Benchmark for Gd3AuO6 (P-1)

Volume. Calculations give 14.42 Å³/atom with DFT-PBE and 14.1 Å³/atom with DFT (r2SCAN). In the lab it is 14.15 Å³/atom (diffraction).